| Formula | Symmetry | experiment | Method | Volume [Å^3/atom] |
|---|---|---|---|---|
| KPb5LuO12 | C2/m | - | r²SCAN+rVV10 | 16.1 |
| cubic Sr₂TiGeO₆ | Fm3̄m | - | HSEsol | 11.1 |
| trigonal Co₅Al₄P₂ | P3̄m1 | - | r2SCAN | 11.8 |
| CsTh2As3 | P-3m1 | - | r²SCAN+rVV10 | 32.6 |
| orthorhombic Ba₃MoN₄ | Pbca | - | r2SCAN | 21.5 |
| hexagonal W₂IrN | P6̄m2 | - | r2SCAN | 12.6 |
| ZnO | - | volume = 11.90 Å³/atom (293 K, diffraction) | r²SCAN+rVV10 | 11.7 |
| rhombohedral Zr₅N₆ | R3̄m | - | r2SCAN | 12.0 |
| triclinic HoMo₁₅C₈ | P1 | - | r2SCAN | 12.8 |
| cubic MnAl₃As₄ | P4̄3m | - | r2SCAN | 23.1 |
| monoclinic Sc₂Hf₃Pt₃Cu₂Sn₅ | C2 | - | r2SCAN | 20.8 |
| CsOH | Pnna | - | HSE06 | 21.7 |
| hexagonal Mn₂MoN₃ | P6₃/mmc | - | r2SCAN | 9.7 |
| tetragonal Lu₂Sc₂Si₂C | I4/mmm | - | r2SCAN | 19.7 |
| hexagonal MoRe₄C₃ | P6̄m2 | - | r2SCAN | 11.2 |
| orthorhombic Pt₅Ga₃ | Pmma | Pt5Ga3 (Cmmm): volume = 14.74 Å³/atom (diffraction) | r2SCAN | 15.2 |